DFT results

Measurements on Mg3Au (P63/mmc) find a volume of 19.72 Å³/atom (diffraction). With DFT-r2SCAN, we obtain for Mg3Au (P63/mmc) an atomic volume of 20.0 Å^3/atom.
Calculations on LaThTaO6 (Cc) with DFT-HSE06 yield a theoretical Eg of 5.50 eV.
Calculations on FeCoRhSi (#216) with DFT-r2SCAN yield a formation energy of -0.43 eV per atom.
With DFT-r2SCAN, we obtain for MnFeS2 (#26) a maximum on-site magnetic moment of 4.09 Bohr magnetons, a μ_0M_s of 0.14 T and an E(lowest non-FM order) − E(FM) of -270 meV per magnetic atom.
Calculations on MnO (#194) with r2SCAN+U+rVV10 yield a theoretical minimum vertical gap between the valence and conduction bands of 1.70 eV.
With DFT-r2SCAN, we obtain for TmIr2Zn4 (#136) an atomic volume of 16.2 Å^3/atom.
With LAK, we obtain for Be2Si (Fm-3m) a net magnetic moment μ of 0.00 μB per atom.
With HSE06 with spin-orbit coupling, we obtain for Mg2SnSiP4 (#82) an offset of the lowest direct bandgap above the fundamental bandgap (HSE06 hybrid functional with spin–orbit interaction) of 0.00 eV and a SOC-induced band gap narrowing (HSE06) of 0.01 eV.
With PBEsol+DMFT at 600 K with a fixed double counting, paramagnetic, we obtain for Co3Ni2Zn (#123) (double counting: fixed, kelvin: 600) a DMFT spectral gap in the paramagnetic state of 0.0 eV, a DMFT mass enhancement of 2.2, a DMFT Sommerfeld coefficient Cel/T per formula unit of 61.4 mJ/(mol K²), a maximum persistent local magnetic moment along one axis in the paramagnetic state (DMFT) of 0.9 Bohr magnetons and a largest unscreened (instantaneous) local moment along one axis within DMFT of 1.65 Bohr magnetons.
With PBEsol+U+V, we obtain for (H3O)CoBr3 (#161) (element: Co) an average Hubbard interaction ⟨U⟩ by the linear-response (LR) method of 6.25 eV, an average metal–ligand intersite Hubbard V from linear response of 0.26 eV and a d-orbital contribution to the valence band maximum from PBEsol+U+V of 2 %.
With r2SCANh, we obtain for Li2ZnAl2S5 (#4) a theoretical Eg of 4.68 eV.
Calculations on Rb2CuP3S9 (P21) with HSEsol yield an atomic volume of 27.9 Å^3/atom.
Calculations on As2Te (#164) with r2SCAN+rVV10 yield an atomic volume of 27.2 Å^3/atom.
With DFT-r2SCAN, we obtain for CsNa2Mn3As3 (#129) an atomic volume of 24.2 Å^3/atom.
Calculations on MnIn2GaO6 (#187) with DFT-r2SCAN yield a maximum on-site magnetic moment of 3.12 Bohr magnetons and a μ_0M_s of 0.00 T.
With DFT-PBE, we obtain for Co2MnS6 (#58) an atomic volume of 14.0 Å^3/atom.
Experiment gives LuCu3S3 (trigonal, P-3) a band gap of 1.5 eV (thermal gap from conductivity). With DFT-PBE, we obtain for LuCu3S3 (#12) a theoretical Eg of 0.60 eV.
Calculations on LaRhGe3 (#107) with PBEsol, Reuss's bound at 300 K yield a bulk modulus in the Reuss approximation at 300 K calculated with the PBEsol functional of 104.3 GPa.
Calculations on SrS (#221) with r2SCAN+rVV10 yield a net magnetic moment μ of 0.00 μB per atom.
With r2SCAN+rVV10, we obtain for RbReNCl5 (#139) a crystal density of 3.17 g/cm^3 and a cohesive energy of the solid of 3.70 eV per atom.
Calculations on NaTlF2 (#15) with r2SCAN+rVV10 yield an atomic volume of 17.1 Å^3/atom.
With r2SCAN+rVV10, we obtain for KCrAs (#129) a maximum on-site magnetic moment of 3.33 Bohr magnetons, a μ_0M_s of 0.00 T, an abs((N_↑ − N_↓)/(N_↑ + N_↓)) at EF of 0.0 % and an E(lowest non-FM order) − E(FM) of -18 meV per magnetic atom.
With DFT-r2SCAN, we obtain for Ni9Bi (#147) (remark: the magnetic order is undecided) a net magnetic moment μ of 0.62 μB per atom.
With DD-RSH-CAM, we obtain for calcite-type MgCO3 a theoretical difference between the lowest direct and fundamental band gaps (E_dir − Eg) in DD-RSH-CAM of 0.39 eV.
Calculations on Hf3Mn2Ir (#164) (element: H) with DFT-r2SCAN yield an average binding energy of interstitial H of 0.29 eV per atom, a relative volume change on filling with hydrogen of -1.8 %, a number of H atoms inserted per formula unit of 3, a decomposition energy after filling with hydrogen (negative if stable) of 159 meV/atom and a magnitude of the volume change per added H atom of 0.6 Å^3.
Experiment gives KH9O5 (P21/c) a volume of 9.34 Å³/atom (diffraction). With r2SCAN+rVV10, we obtain for KOH·4H2O (Cmm2) an atomic volume of 7.6 Å^3/atom.
Calculations on TlVCl3 (#194) with r2SCAN+U+rVV10 yield a maximum on-site magnetic moment of 2.42 Bohr magnetons, a μ_0M_s of 0.00 T and an E(lowest non-FM order) − E(FM) of -128 meV per magnetic atom.
Calculations on V3TeBr4Cl3 (#1) with r2SCAN+U+rVV10 yield a crystal density of 4.12 g/cm^3 and an energy relative to competing phases of 138 meV/atom.
With DFT-r2SCAN, we obtain for ZrTiTaB6 (#187) a bulk modulus K of 272 GPa.
With r2SCAN+D3, we obtain for Cd3O(OH)4 (#164) an atomic volume of 10.4 Å^3/atom.
Calculations on NaHg3O3I (R-3) with r2SCAN+rVV10 yield an atomic volume of 22.0 Å^3/atom.
Calculations on Gd2InGe2 (#127) with DFT-PBE yield a crystal density of 8.03 g/cm^3, an energy relative to competing phases of -18 meV/atom, a cohesive energy of the solid of 4.16 eV per atom and a N(EF) of 0.58 per eV per atom.